DFT results

Zn4Ag2Rh (No. 139) / r²SCAN / V/N 16.0 A^3/atom
Al5Mo (No. 182) / TPSS / V/N 15.2 A^3/atom; vs measured: volume 15.43 Å³/atom (diffraction)
ordered InAs0.25P0.25Sb0.5 (No. 82), -1% [001] uniaxial strain / Hartree-Fock / V/N 31.8 A^3/atom
cubic CaSiO3 perovskite (Pm-3m), +2% uniaxial strain along [001] / MACE-MPA-0+D3(BJ) (machine-learned potential) / V/N 9.2 A^3/atom; vs measured: unstrained CaSiO3 (P-1): volume 12.56 Å³/atom (diffraction)
HgSn4SeTe4 (I4mm) / r2SCAN+rVV10 / V/N 30.1 A^3/atom
Zn3Ni3Si (No. 166) / PET-OMat-S (machine-learned potential) / V/N 13.0 A^3/atom
GaAlTe3 (No. 36) / HSE06+D3(BJ) / V/N 27.4 A^3/atom
PtNiMo2Ti8 (No. 139), (100) in-plane biaxial strain of +0.75% / PET-OMAD-S (machine-learned potential) / V/N 15.3 A^3/atom
V2ZnN4 (No. 227) / r²SCAN / V/N 10.0 A^3/atom
ordered Sn0.5Ge0.2Si0.3 (No. 44), (100) in-plane biaxial strain of -2.4% / HISS / V/N 26.2 A^3/atom
Al5Cu4Ni (No. 123) / PET-OMat-S (machine-learned potential) / V/N 12.9 A^3/atom
MoV (No. 227) / LAK / V/N 15.0 A^3/atom
Ti2HfS6 (No. 162), (0001) in-plane biaxial strain of -1.5% / r2SCAN+D3(BJ) / V/N 19.7 A^3/atom
Cs3RbN6I2 (P4) / SCAN+rVV10 / V/N 28.5 A^3/atom
AlNO4 (No. 4) / MACE-MPA-0 (machine-learned potential) / V/N 11.7 A^3/atom
In2CuAuSe4 (No. 82) / SevenNet-l3i5 (machine-learned potential) / V/N 27.2 A^3/atom
NbSrNO2 (No. 99) / GGA-PBEsol / V/N 13.6 A^3/atom
diyttrium carbide (Y2C) (No. 63) / r2SCAN+SOC / V/N 23.6 A^3/atom; vs measured: Y2C (R-3m): volume 22.71 Å³/atom (diffraction)
Al2GaAs2Sb (No. 156) / LDA / V/N 24.2 A^3/atom
silver lanthanum molybdate (LaAgMo2O8) (No. 82) / SevenNet-l3i5 (machine-learned potential) / V/N 14.5 A^3/atom
Mo3NbTi2 (No. 6) / r²SCAN / V/N 16.2 A^3/atom
scandium dioxide (ScO2) (No. 2), +2% [001] uniaxial strain / HSE06 / V/N 11.0 A^3/atom
In4N2PAs (Pmm2) / LDA / V/N 20.2 A^3/atom
SnPbTi2Zr2 (No. 107) / GGA-PBEsol / V/N 20.7 A^3/atom
AlLiCs2F6 (No. 164) / r²SCAN / V/N 16.5 A^3/atom
Ru3TiC (No. 221) / GGA-PBEsol / V/N 12.6 A^3/atom
zinc-blende ZnS, (111) in-plane biaxial strain of +1% / r²SCAN / V/N 19.8 A^3/atom; vs measured: unstrained ZnS (F-43m): volume 20.51 Å³/atom (diffraction)
NiLaSiN (No. 129) / r²SCAN / V/N 15.2 A^3/atom
Au5Lu (No. 216) / SevenNet-0 (machine-learned potential) / V/N 19.7 A^3/atom
AlGa2BN4 (No. 111), (001) in-plane biaxial strain of +1.5% / PET-OMAD-S (machine-learned potential) / V/N 9.7 A^3/atom
GeSi6C (No. 160), +2.4% [1-100] uniaxial strain / PET-OMat-S (machine-learned potential) / V/N 18.6 A^3/atom
ordered Cs1.5Rb0.5Se (No. 115) / GGA-PBEsol / V/N 46.2 A^3/atom